First-principles data

Task: estimate the r2SCAN result for ZrPd2CoSi4 (Pm).
Answer: volume 15 Å³/atom

Q: What does PBEsol give for La<sub>2</sub>Ir<sub>3</sub>PdSi<sub>4</sub> (P-4m2)?
A: The volume is 17 Å³/atom.

Task: estimate the PET-MAD-S 1.6 (machine-learned potential) result for magnesium orthosilicate (P-3m1) (-0.8% biaxial strain in the (0001) plane).
Answer: volume 10 Å³/atom
Measurements on unstrained Mg2SiO4 (Pnma) find a volume of 10.34 Å³/atom (296 K, diffraction).

Q: What does r2SCAN give for TiNb<sub>5</sub>C<sub>3</sub> (R3)?
A: The volume is 14 Å³/atom.

Q: What does PBEsol give for CsRbMgPb (Ama2)?
A: The volume is 45 Å³/atom.

Q: What does r2SCAN give for YZrNO<sub>2</sub> (I2<sub>1</sub>2<sub>1</sub>2<sub>1</sub>) (at 8 GPa)?
A: The volume is 13 Å³/atom.

Task: estimate the HSE06 result for GaAl<sub>3</sub>N<sub>4</sub> (Imm2).
Answer: volume 10 Å³/atom

Q: What does N12 give for calcium zirconate (R-3c)?
A: The volume is 13 Å³/atom.
In experiments on CaZrO3 (Pm-3m), the volume is 12.99 Å³/atom (diffraction).

Q: What does GFN1-xTB (tight binding) give for skippenite (Bi2Se2Te) (R-3m) (+3% biaxial strain in the (11-20) plane)?
A: The volume is 28 Å³/atom.
Measurements on unstrained Bi2Se2Te (R-3m) find a volume of 29.43 Å³/atom (diffraction).

Q: What does rVV10 give for C24H18N6 (P-1) (at 0.5 GPa)?
A: The volume is 9 Å³/atom.
As measured, C24H18N6 (P-1) at ambient pressure has a volume of 10.20 Å³/atom (298 K, diffraction).

Task: estimate the PBEsol result for WIrCo<sub>2</sub> (Cmcm) (+1.6% biaxial strain in the (010) plane).
Answer: volume 13 Å³/atom

Task: estimate the PBEsol result for CaV<sub>2</sub>Se<sub>4</sub> (C2/m).
Answer: volume 22 Å³/atom

Task: estimate the r2SCAN result for SrAu2P2 (I4/mmm).
Answer: volume 20 Å³/atom

Task: estimate the r2SCAN+rVV10 result for ZrNbGaC (P-6m2) (P-6m2 order with 33% unlike pairs).
Answer: volume 15 Å³/atom

Q: What does rev-vdW-DF2 give for C<sub>3</sub>Se<sub>8</sub> (P-1) (at 2 GPa)?
A: The volume is 21 Å³/atom.

Task: estimate the HSE06 result for L12 CrPt<sub>3</sub> (Pm-3m).
Answer: volume 15 Å³/atom
As measured, CrPt3 (Pm-3m) has a volume of 14.52 Å³/atom (diffraction).